rhombohedral HfZrSbP (R3m) was studied in LAK, where its density of states within about 0.2 eV of the Fermi level equals 0.116 states/eV per atom.
Within HSE06, orthorhombic Ta<sub>2</sub>O<sub>5</sub> (Cmmm) (initial space group Cmmm) is found to have a volume of 13.7 Å³ per atom. Experiment gives Ta2O5 (Pmmm) a volume of 12.73 Å³/atom (diffraction).
Within r²SCAN, orthorhombic NiAuIn (Imma) is found to have a volume of 18.3 Å³ per atom.
rock-salt LiH was studied in HSEsol, where its computed band gap equals 3.81 eV.
rhombohedral In<sub>2</sub>Ga<sub>5</sub>As<sub>7</sub> (R3m) was studied in MACE-MPA-0+D3(BJ) (machine-learned potential), where its bulk modulus equals 65 GPa.
In3NP2 (Imm2) was studied in r²SCAN, where its formation energy equals -0.20 eV per atom.
Within PET-MAD-S 1.6 (machine-learned potential), trigonal TaNbN (P-3m1) is found to have a formation energy of -0.93 eV per atom.
wurtzite BP (P63mc) (+1% biaxial strain in the (10-10) plane) was studied in PBEsol on HSE06 bands + SOC (remark: doubtful), where its electron mobility at 300 K (mean over directions) equals 2995 cm²/(V s), its electron mobility at 300 K (in the strained plane, on average) equals 3307 cm²/(V s), its electron mobility at 300 K (normal to the strained plane) equals 2370 cm²/(V s), its hole mobility at 300 K (mean over directions) equals 3290 cm²/(V s), its hole mobility at 300 K (in the strained plane, on average) equals 2243 cm²/(V s) and its hole mobility at 300 K (normal to the strained plane) equals 5384 cm²/(V s). Measurements on unstrained BP (sphalerite, F-43m) find a hole mobility of 70 cm²/(V s) (300 K, low-temperature form). Measurements on unstrained BP (zincblende, F-43m) find an electron mobility of 40 cm²/(V s) (300 K, approximate).
rhombohedral Na<sub>2</sub>B<sub>2</sub>ZrO<sub>6</sub> (R-3m) was studied in mBJ, where its electron effective mass equals 1.67 electron masses.
Within TM, tetragonal Nb<sub>2</sub>W (I4/mmm) is found to have a volume of 17.1 Å³ per atom.
Within r²SCAN, chalcopyrite LiInSe<sub>2</sub> is found to have a static dielectric constant of 8.3. In the lab, LiInSe2 (orthorhombic, Pna21) shows a static permittivity of 8.5.
MgCo2P2 (I4/mmm) was studied in PBEsol, where its density of states within about 0.2 eV of the Fermi level equals 0.504 states/eV per atom, its shear modulus (Hill average) equals 75.86 GPa, its Young's modulus (Hill average) equals 197.7 GPa, its elastic constant C11 equals 273.1 GPa, its elastic constant C12 equals 99.88 GPa and its elastic constant C13 equals 112.0 GPa.
Within PBEsol+SOC, Ti3Ir2CoAl3 (P-62m) is found to have a density of states within about 0.2 eV of the Fermi level of 0.498 states/eV per atom, a largest spin moment on one atom of 0.382 μB and a largest orbital moment on one atom, in size of 0.007 μB.
rhombohedral LiCa<sub>2</sub>AgBr<sub>6</sub> (R3) (+4.5% axial strain along [1-100] at fixed cross-section) was studied in PBEsol (remark: without LO-TO splitting), where its highest zone-center phonon equals 219 cm⁻¹.
Within r²SCAN, rhombohedral TiTa<sub>2</sub>Nb<sub>3</sub>C<sub>3</sub> (R3) is found to have a density of states within about 0.2 eV of the Fermi level of 0.528 states/eV per atom.
Within SevenNet-0 (machine-learned potential), Ag2ZnTiS4 (#82) is found to have a lowest optical phonon at the zone centre (negative if imaginary) of 42.52 cm⁻¹.
cubic KBaSb (F-43m) was studied in r2SCAN+D4, where its static dielectric constant equals 8.9.
Within PET-OMat-S (machine-learned potential), EuGe2-type BaSi<sub>2</sub> (+2.4% axial strain along [0001] at fixed cross-section) is found to have a lowest optical phonon at the zone centre (negative if imaginary) of 142.2 cm⁻¹.
CrAg8 (I4/mmm) was studied in r²SCAN, where its magnetic moment equals 0.50 μB per atom.
Within HSE06, trigonal Sn<sub>3</sub>Ge<sub>4</sub>C (P3m1) (under 1.5 GPa pressure) is found to have a volume of 23.4 Å³ per atom.
trigonal V<sub>3</sub>CrSe<sub>8</sub> (P-3m1) was studied in BEEF-vdW (remark: doubtful: it includes the strain energy of another functional's geometry), where its formation energy equals -0.59 eV per atom.
Within rSCAN, orthorhombic LiAgTe (Cmme) is found to have a computed band gap of 2.06 eV.
trigonal SrCa<sub>2</sub>As<sub>2</sub> (P-3m1) was studied in PET-OMAD-S (machine-learned potential), where its volume equals 29.6 Å³ per atom.
Within LAK, Al4AsSb3 (Amm2) is found to have an electron effective mass of 0.18 electron masses.